compound & space group & case & experiment & theory & remark & result \\
\hline
hafnium tin oxide HfSn$_3$O$_8$ & C222 & - & - & r²SCAN+D3(BJ)-ATM & - & average electronic part of the relative permittivity 3.758; n$_∞$ (orientational average) 1.939 \\
CsAuBr3 & No. 139 & on the lattice of CsAuI3 & - & PBE & doubtful & average electronic part of the relative permittivity 4.147; n$_∞$ (orientational average) 2.036 \\
CsAuSe & Cmcm & +3.6% uniaxial strain along [100], other dimensions held & - & PBE & - & average electronic part of the relative permittivity 4.193; n$_∞$ (orientational average) 2.048 \\
Ge2N2O & Cmc21 & - & Ge2N2O (phase not stated): refractive index 1.8 (film, GeO2 layer nitrided by long ammonia anneal) & PBE & - & average electronic part of the relative permittivity 4.145; n$_∞$ (orientational average) 2.036 \\
rock-salt BaSe & Fm-3m & - & electronic permittivity 4.9 (rock-salt), refractive index 2.268 (B1, at 589 nm) & r2SCAN & - & average electronic part of the relative permittivity 4.752; n$_∞$ (orientational average) 2.180; birefringence Δn (n$_e$ − n$_o$) 0.000 \\
calcium zinc oxide CaZn$_3$O$_4$ & Amm2 & - & - & PBEsol & doubtful & average electronic part of the relative permittivity 4.436; n$_∞$ (orientational average) 2.106 \\
zinc-blende AlP & F-43m & - & electronic permittivity 7.54, refractive index 3 (zincblende, 300 K) & r2SCAN & - & average electronic part of the relative permittivity 7.325; n$_∞$ (orientational average) 2.706; birefringence Δn (n$_e$ − n$_o$) 0.000 \\
barium scandium tantalum oxide Ba$_2$ScTaO$_6$ & P4/mmm & -3.6% biaxial strain in the (001) plane & - & PBEsol & doubtful & average electronic part of the relative permittivity 5.115; n$_∞$ (orientational average) 2.262 \\
Al$_2$SeTe & R3m & - & - & PBE+D3(BJ) & doubtful & average electronic part of the relative permittivity 7.742 \\
Al$_3$As$_2$GaP$_2$ & Pm & +1.6% uniaxial strain along [001] & - & PBEsol & doubtful & average electronic part of the relative permittivity 9.694; n$_∞$ (orientational average) 3.114 \\
ZnSiN2 & R3m & - & - & PBE & doubtful & average electronic part of the relative permittivity 6.253 \\
potassium zinc phosphide K$_4$ZnP$_2$ & R-3m & +1% biaxial strain in the (0001) plane, other dimensions held & - & PBEsol & doubtful & average electronic part of the relative permittivity 4.742; n$_∞$ (orientational average) 2.178 \\
greenockite (CdS) & - & +1% uniaxial strain along [11-20] & unstrained CdS (P63mc): electronic permittivity 5.24; unstrained CdS (hexagonal, 6mm, P63mc): refractive index 2.48 (at 630 nm, uniaxial) & PBEsol & doubtful & average electronic part of the relative permittivity 6.290; n$_∞$ (orientational average) 2.508 \\
HLiO & P4/nmm & -1.5% uniaxial strain along [100] & unstrained HLiO (P4/nmm): refractive index 1.464 (at 589 nm) & LDA & - & average electronic part of the relative permittivity 2.428; n$_∞$ (orientational average) 1.558 \\
AsSe$_3$Tl$_3$ & R3m & +1% biaxial strain in the (10-10) plane & unstrained AsSe3Tl3 (R3m): refractive index 3.15 (single crystal, at 3390 nm, light polarised perpendicular to [100]) & PBE & doubtful & average electronic part of the relative permittivity 10.24; n$_∞$ (orientational average) 3.200 \\
half-Heusler HfNiSi & - & - & - & PBEsol & doubtful & average electronic part of the relative permittivity 19.63; n$_∞$ (orientational average) 4.430 \\
potassium tantalum niobium oxide K$_2$TaNbO$_6$ & P4/mmm & - & - & LDA & - & average electronic part of the relative permittivity 5.965 \\
Y2ScInN4 & I-4m2 & - & - & PBE & doubtful & average electronic part of the relative permittivity 10.16 \\
barium zirconium tin oxide Ba$_2$ZrSnO$_6$ & Fm-3m & - & - & PBEsol & - & average electronic part of the relative permittivity 4.681; n$_∞$ (orientational average) 2.164; birefringence Δn (n$_e$ − n$_o$) 0.000 \\
C$_2$HfSi & P6$_3$mc & +0.8% biaxial strain in the (0001) plane & - & r2SCAN & - & average electronic part of the relative permittivity 10.80 \\
tetragonal BaO$_3$Ti & - & - & electronic permittivity 5.3 (tetragonal perovskite, single crystal, ellipsometry), refractive index 2.365 (at 546 nm), size of the birefringence 0.064 (single crystal, at 600 nm) & PBE+U & - & average electronic part of the relative permittivity 5.639; n$_∞$ (orientational average) 2.375; birefringence Δn (n$_e$ − n$_o$) -0.091 \\
CuP2 & P21/c & +2.4% uniaxial strain along [010] & CuP2 (monoclinic, P21/c): electronic permittivity 10.5 (film, 300 K, spectroscopic ellipsometry) & r2SCAN & doubtful & average electronic part of the relative permittivity 14.63; n$_∞$ (orientational average) 3.825 \\
rock-salt MgS & - & - & electronic permittivity 5.11 (rock-salt) & PBE & - & average electronic part of the relative permittivity 5.414 \\
Al$_6$AsP$_5$ & P-4m2 & at 4 GPa & - & PBEsol & doubtful & average electronic part of the relative permittivity 8.451 \\